Simulation summary

With r2SCAN, we obtain for cubic Rh1 Ru7 (Fm-3m) a density of states N(E) averaged over approximately E$_{F}$ ± 0.2 eV of 0.978 states/eV per atom.
Calculations on rhombohedral Al2 As5 B2 Ga1 (R3m) with r2SCAN yield an average volume per atom of 19.2 Å³ per atom.
With r2SCAN, we obtain for monoclinic Pt5 Ti3 (P2/m) an average volume per atom of 15.2 Å³ per atom. Experimentally, Pt5 Ti3 (Ibam) has a volume of 15.21 Å³/atom (diffraction).
With r2SCAN, we obtain for hexagonal Mg1 Te2 Ti1 (P6$_{3}$/mmc) a bulk modulus K of 65 GPa.
With r2SCAN, we obtain for orthorhombic As3 Ca2 Cs1 Mg2 (Pmmm) a formation energy of -0.95 eV per atom.
Calculations on rhombohedral Ba2 Pd1 S1 (R-3m) with PET-OMat-S (machine-learned potential) yield an average volume per atom of 34.7 Å³ per atom.
With PBEsol, we obtain for trigonal ordered Mn$_{2}$HgS$_{2.5}$Se$_{0.5}$ (P3m1) a formation energy of -0.29 eV per atom.
With PET-MAD-S 1.6 (machine-learned potential), we obtain for orthorhombic Cs1 I4 Mg1 Rb1 (Cmcm) a Voigt–Reuss–Hill shear modulus of 6.59 GPa, an isotropic Young's modulus in the Voigt–Reuss–Hill (VRH) scheme of 16.79 GPa, a largest normal-mode wavenumber at the simulation cell's Brillouin-zone center of 211.8 cm^-1, an energy relative to the I4mm ordering of 0.468 meV/atom, a polycrystalline Poisson's ratio ν (Hill average) of 0.274 and a polycrystalline longitudinal sound velocity of 2.324 km/s.
Calculations on orthorhombic Ag3 Cu1 Li1 Zn4 (Imm2) (+1.5% biaxial strain in the (010) plane) with r2SCAN yield a lattice parameter along the a axis of 4.017 Å, a unit-cell parameter b of 8.036 Å, a length of lattice vector c of 8.339 Å, a ρ of 8.089 g/cm³, an average nearest-neighbor distance of 2.611 Å and a distance from lithium to the closest atom in its first coordination shell of 2.603 Å.
Calculations on cubic Ag1 Cl6 La1 Rb2 (Fm-3m) (-0.75% biaxial strain in the (110) plane) with r2SCAN yield a ρ of 3.252 g/cm³, an average nearest-neighbor distance of 2.914 Å, a distance from silver to the closest atom in its first coordination shell of 2.662 Å, a longest Ag bond length in the first coordination shell of 2.703 Å and a lattice strain Δd/d$_{0}$ of the (110) planes of 0.998 %.
Calculations on tetragonal Fe1 Ga2 (P4/mmm) with LDA (remark: not the ground state; doubtful) yield a density of states N(E) averaged over approximately E$_{F}$ ± 0.2 eV of 0.634 states/eV per atom and an avg. Fermi velocity v$_{F}$ of 4.465 10⁵ m/s.
Calculations on changchengite (IrBiS) (-2.4% uniaxial strain along [001]) with r2SCAN yield an electron effective mass of 0.41 m0.
With HSE06, we obtain for orthorhombic Fe1 Pb1 Sn1 (Ima2) (spins alternating (110) planes) (remark: doubtful: the cell isn't fully relaxed) a calculated band gap E$_{g}$ of 0.00 eV.
Calculations on rhombohedral ordered CaPtSi$_{0.75}$Ge$_{0.25}$ (R3) with PBEsol yield a formation energy of -0.95 eV per atom.
Calculations on rhombohedral Mo3 Te4 (R-3) with r2SCAN yield a formation energy of -0.30 eV per atom.
Calculations on monoclinic Mo3 S2 Se2 Te2 (Cm) (at 1.5 GPa) with r2SCAN+rVV10 (remark: doubtful) yield an electron effective mass of 0.62 m0.
Calculations on ScOCl (Pmmn) with HSE06+D3(BJ) (remark: doubtful) yield an electron effective mass of 1.42 m0.
With HSE06+D3, we obtain for C8H9NO (P-1) a calculated smallest direct gap of 4.587 eV.
Calculations on monoclinic Co1 Cr2 Se4 (C2/m) (+3% biaxial strain in the (001) plane, other dimensions held) with PBEsol yield an average nearest-neighbor distance of 2.469 Å, a distance from selenium to the closest atom in its first coordination shell of 2.428 Å and a longest Se bond length in the first coordination shell of 2.596 Å.
Calculations on LaAu4Sn3 (P4/mmm) with PBEsol yield a lowest optical phonon frequency at Γ (imaginary shown as negative) of -44.89 cm^-1.
With PET-MAD-S 1.6 (machine-learned potential), we obtain for tetragonal ordered Ba$_{2.5}$Sr$_{0.5}$LaCd$_{4}$ (I4/mmm) an average volume per atom of 34.7 Å³ per atom.
With WC, we obtain for trigonal Cu1 Ge2 S1 Se2 (P3m1) a density of states N(E) averaged over approximately E$_{F}$ ± 0.4 eV of 0.338 states/eV per atom.
With PBEsol, we obtain for PdZn (Pmmn) an aggregate shear-wave velocity V$_{S}$ of 1.817 km/s and a Debye temperature derived from elastic moduli of 253.7 K.
With r2SCAN, we obtain for tetragonal Co1 Ga2 Hg1 Sr1 (P4/mmm) a density of states N(E) averaged over approximately E$_{F}$ ± 0.2 eV of 0.593 states/eV per atom.